First-principles data

According to PBEsol, InHf4C2Se (space group P-6m2) has a bulk elastic modulus of 153 GPa.

As measured, SiO2 (P3221) has an optical gap of 8.5 eV (the onset of absorption, not the exciton's peak, at 80 K, by optical absorption, on a single crystal). According to GLLB-SC, β-cristobalite SiO2 (space group I-42d) has a calculated band gap of 10.3 eV.

At the PBEsol level, InAl3P4 (space group Pmm2) shows a lowest optical-branch frequency at the BZ center (negative for an imaginary mode) of 78.46 cm-1, a mean clamped-ion dielectric constant of 8.898 and a long-wavelength index of refraction (isotropic average) of 2.983.

According to HISS, PdTaHfSb3 (space group I212121) (remark: doubtful) has a ΔE_mix vs. P-4m2 Ta2PdSb3 and P-4m2 Hf2PdSb3 of 12.16 meV atom⁻¹.